Calculated properties

Experiment gives Ni (Fm-3m) a volume of 10.94 Å³/atom (diffraction). Calculations on Ni [Fm-3m] with PET-OMat-S (machine-learned potential) yield a cell volume per atom of 10.8 Å^3/atom.
Experiment gives Na3Bi (P63/mmc) a formation enthalpy of -190.5 kJ/mol. With DFT-LDA, we obtain for Na3Bi [P-3c1] (remark: doubtful: it includes the strain energy of another functional's geometry) a formation energy of -0.42 eV atom⁻¹.
With r²SCAN, we obtain for a (10-10) film of Sc2Co3Al (about 9 Å thick (on the ordered crystal's own axes), with Ni for the outermost Co) a net magnetization of 0.48 μB per atom.
With DFT-LDA, we obtain for Y6Ge3Se2Te [C2/m, no. 12] an electronic density of states near the Fermi level (within about 0.4 eV) of 0.261 states/eV per atom.
With PET-MAD-S 1.6 (machine-learned potential), we obtain for a (11-20) slab of Al2BP2As [P3m1, no. 156] (thickness t = 5.5 Å) a γ_surf of 0.97 J/m².
With r²SCAN, we obtain for the (10-11) surface of Pt2PdIn4 [R-3m] (7.2 Å film) a mean nearest-neighbor separation of 2.707 Å, a slab thickness between the outermost nuclei of 5.534 Å and a minimum atomic pair distance r_min of 2.684 Å.
With rev-vdW-DF2, we obtain for a Tl dopant on an Al site in strontium indium aluminum germanide (SrInAlGe2) [P3m1, no. 156] (on 1 of 9 sublattice sites) an electronic density of states near the Fermi level (within about 0.4 eV) of 0.157 states/eV per atom.
Calculations on yttrium zirconium antimonide (Y2ZrSb3) [I4/mmm, no. 139] with GGA-PBEsol yield a lowest q = 0 optical phonon frequency ν_opt (minus sign if imaginary) of 54.36 cm⁻¹.
Calculations on a (101) slab of Ca5Zn4Ga intermetallic [P4/mmm, no. 123] (thickness t = 10.6 Å) with HSE (remark: doubtful: it includes the strain energy of another functional's geometry) yield a γ_surf of 0.81 J/m².
Calculations on rubidium magnesium tin telluride (Rb2MgSnTe4) [I-42m, no. 121] with SevenNet-l3i5 (machine-learned potential) yield a formation energy of -0.77 eV atom⁻¹.
Calculations on a (101) slab of Zr4FeAg intermetallic [P4/mcc, no. 124] (thickness t = 8.4 Å) with AM05 yield an electronic density of states near the Fermi level (within about 0.2 eV) of 1.130 states/eV per atom.
Calculations on titanium molybdenum carbide (Ti5Mo2C7) [R-3m, no. 166] with GGA-PBEsol yield an electronic density of states near the Fermi level (within about 0.4 eV) of 0.286 states/eV per atom, a G_VRH of 187.9 GPa, a polycrystalline Young's modulus (Hill) of 464.5 GPa, a second-order elastic constant C11 of 554.8 GPa, a second-order elastic constant C12 of 142.3 GPa and a second-order elastic constant C13 of 181.8 GPa.
With MGGAC, we obtain for Sb substituting for Si (site 5 of 5) in Ru8GeSi7 [P4/mmm] (14.3% Sb) an electronic density of states near the Fermi level (within about 0.4 eV) of 0.251 states/eV per atom.
With vdW-DF2, we obtain for a neutral Ti vacancy (site 2 of 3) in titanium platinum silicide (Ti3PtSi4) [Pm, no. 6] (32-site supercell, all Δμ = 0 relative to the elemental phases) (remark: doubtful: it includes the strain energy of another functional's geometry) a formation energy E_f of 0.85 eV.
With r²SCAN, we obtain for neutral interstitial C in lanthanum rhodium selenide (LaRh6Se8) [R-3, no. 148] (30 atoms per supercell) an electronic density of states near the Fermi level (within about 0.4 eV) of 0.390 states/eV per atom.
Calculations on a neutral In vacancy in MnAu5In [P4/mmm] (28-atom cell, from the pure elements) with r²SCAN yield a formation energy E_f of 1.56 eV.
Calculations on MgHf2Ga9 intermetallic [P4/mmm, no. 123] with GGA-PBEsol yield an electronic density of states near the Fermi level (within about 0.4 eV) of 0.407 states/eV per atom.
With DFT-LDA, we obtain for S substituting for O in Ba2SrRuO6 [R-3] (1 in 18) (remark: not the ground state; doubtful: it includes the strain energy of another functional's geometry) a ΔE_sub of 2.74 eV.
Calculations on a Li dopant on a Cu site (site 2 of 2) in PtCu3 intermetallic [I4/mmm, no. 139] (on 1 of 24 sublattice sites) with HSE yield an electronic density of states near the Fermi level (within about 0.4 eV) of 0.236 states/eV per atom.
With PET-OMAD-S (machine-learned potential), we obtain for La2AlGa intermetallic [Cmcm, no. 63] a G_VRH of 35.11 GPa, a polycrystalline Young's modulus (Hill) of 87.63 GPa, a highest Γ-point phonon frequency of the simulation cell of 318.9 cm⁻¹, a mixing energy relative to LaAl and LaGa in the Cmcm structure of -36.70 meV/atom, a ν_VRH of 0.248 and a polycrystalline longitudinal sound velocity of 4.080 km/s.
Calculations on a neutral V vacancy (8-fold site) in V4CrFe3 [P4/mmm] (32-atom cell) with GGA-PBEsol yield an average outward breathing displacement of the defect's nearest neighbours of -0.021 Å and a largest atomic shift in the host crystal of 0.082 Å.
With GGA-PBEsol, we obtain for Mn2Fe2Co [I4/mmm] a unit-cell parameter a of 2.764 Å and a lattice parameter c of 14.21 Å.
Calculations on CaCoGa4 intermetallic [Cmcm, no. 63] with HSE12s yield an electronic density of states near the Fermi level (within about 0.4 eV) of 0.379 states/eV per atom.
With HSE, we obtain for the (101) surface of La5Cu4Zn [P4/mmm] (10.6 Å film) (remark: doubtful: it includes the strain energy of another functional's geometry) a γ_surf of 1.05 J/m².
With GGA-PBEsol, we obtain for Co substituting for Mn in Ca2MnSbO6 [P21/m] (1 in 4) (remark: not the ground state) a total spin moment per cell of 14 μ_B and a largest single-site spin moment (m_max) of 3.209 μ_B.
Calculations on a (110) film of Ta3Nb4Rh (about 9 Å thick, with Zr for the outermost Nb) with HISS yield a computed E_g of 0.00 eV.
With DFT-LDA, we obtain for a neutral C vacancy in KAg3CdC6N6 [P312, no. 149] (34 atoms per supercell) a total spin moment per cell of 2.001 μ_B and a largest single-site spin moment (m_max) of 1.182 μ_B.
With HSE, we obtain for radium strontium sulfide (RaSr2S3) [P-3m1, no. 164] a computed min. direct gap of 3.612 eV.
Calculations on an Al dopant on a Sn site in Ba2ZnSn intermetallic [P2_1/m, no. 11] (on 1 of 8 sublattice sites) with HSE (remark: doubtful: it includes the strain energy of another functional's geometry) yield a ΔE_sub of 1.56 eV.
With GGA-PBEsol, we obtain for a Zn dopant on an Au site (6-fold site) in LaAu5 intermetallic [P6/mmm, no. 191] (3.33% Zn-doped) an electronic density of states near the Fermi level (within about 0.4 eV) of 0.556 states/eV per atom.
Calculations on In substituting for Hg (site 2 of 2) in SnHg3Se4 [I-42m] (1 in 12) with rev-vdW-DF2 (remark: doubtful: it includes the strain energy of another functional's geometry) yield a ΔE_sub of -0.33 eV.
Calculations on N substituting for O (next to 3 Fe and 1 Zn) in Zn2VFe3O8 [R-3m] (1 in 16) with GGA-PBEsol (remark: doubtful) yield a unit-cell parameter a of 5.807 Å, a lattice parameter c of 14.29 Å, a mean dopant–neighbour distance over the 4 closest atoms of 1.874 Å and a change in cell volume per atom of -4.924 %.